DFT results

Crystal; Space group; System; Method; Result; experimental value
CCu₂LaRu₂; #123; -; GGA-PBEsol; B0 175 GPa; -
AlInTe₃; #9; -; HSE; lowest optical-branch frequency at the BZ center (negative for an imaginary mode) 37.19 cm-1; -
TiHfIr2; P4/mmm; -; GGA-PBEsol; "ρ0λ averaged over transport directions 9.770 10⁻¹⁶ Ω m²; basal-plane ρλ 11.00 10⁻¹⁶ Ω m²; out-of-plane (c-axis) ρλ product 7.981 10⁻¹⁶ Ω m²; Hill-averaged Poisson ratio 0.339; longitudinal sound velocity vl (polycrystalline) 4.665 km/s; polycrystalline transverse sound velocity 2.301 km/s"; -
N₂RbV; #122; -; PBE0+SOC; calculated band-gap energy 2.01 eV; -
chalcopyrite zinc silicon nitride; -; +2.4% (001) biaxial strain; GGA-PBEsol; calculated direct gap Eg,dir 3.196 eV; -
wurtzite cadmium telluride; -; at 8 GPa; HSE; calculated band-gap energy 2.05 eV; CdTe (P63mc): band gap 1.47 eV (film, UV-Vis absorption)
Co3RhFe2Ga2; Fmmm; -; HSE; heat of formation -0.46 eV atom⁻¹; -
CdHgTeSe; Cm; -; mTASK; direction-averaged hole mass mh (harmonic mean) 0.160 mₑ; -
BaSrAu2P2; Imm2; -; PET-OMat-S (machine-learned potential); B0 58 GPa; -
AlSb; F-43m; +2.4% biaxial strain in the (110) plane; GGA-PBEsol; "lowest optical-branch frequency at the BZ center (negative for an imaginary mode) 294.8 cm-1; lattice thermal conductivity (κxx + κyy + κzz)/3 at room temperature 40.78 W/(m·K); isotropic average of the lattice thermal conductivity tensor at room temperature in the absence of isotopic disorder 42.33 W/(m·K)"; unstrained AlSb (F-43m): thermal conductivity 0.6 W/(cm K), or 60 W/(m K) (298 K, lattice part)
Ba₃Cl₃P; #221; -; GGA-PBEsol; "lowest optical-branch frequency at the BZ center (negative for an imaginary mode) 41.06 cm-1; birefringence n∥ − n⊥ relative to the optic axis 0.000"; -
C₄GePb₂Si₃; #160; at 6 GPa; HSE; near-Fermi-level density of states (DOS, window half-width ≈ 0.2 eV) 0.085 states/eV per atom; -
Ag₂BaP₂Sr; #164; -3.6% (0001) biaxial strain; M05-2X; calculated direct gap Eg,dir 2.738 eV; -
V2WRh; P4/mmm; -; GGA-PBEsol; "elastic stiffness constant C33 397.1 GPa; elastic stiffness constant C44 96.09 GPa; unscreened plasma energy averaged over polarisation directions 4.360 eV; unscreened plasma energy in the basal plane 4.569 eV; ωp ∥ c 3.910 eV; ρ0λ averaged over transport directions 8.518 10⁻¹⁶ Ω m²"; -
PdSi₂; #225; -; LDA; volume 15.6 Å^3/atom; -
CPbSi₄; #44; -; HISS; calculated band-gap energy 0.00 eV; -